DFT results

Formula & Space group & Functional & Computed VBM–CBM gap [eV] & measured \\
\hline
ICl & P21/c & hybrid DFT (HSE06) & 2.74 & - \\
Cu2ZnBr4 & I-42m & hybrid DFT (HSE06) & 2.87 & - \\
FeV$_3$O$_9$ & P6/mcc & r2SCAN+U & 2.44 & - \\
lithium carbonate & Cm & hybrid DFT (HSE06) & 6.94 & Li2CO3 (C2/c): optical gap 7.5 eV (roughly, between 7.1 and 7.6 eV by the onset's assumed shape, at 295 K, by reflection electron energy loss spectroscopy) \\
sodium hexafluorophosphate & P$\bar{3}$1c & hybrid DFT (HSE06) & 10.04 & - \\
Na2PtGe & P63/mmc & r2SCAN+rVV10 & 0.00 & - \\
CuFeSeS & P2 & DFT (r2SCAN) & 0.58 & - \\
CuFeO(AsO$_4$) & Pnma & DFT (r2SCAN) & 1.38 & - \\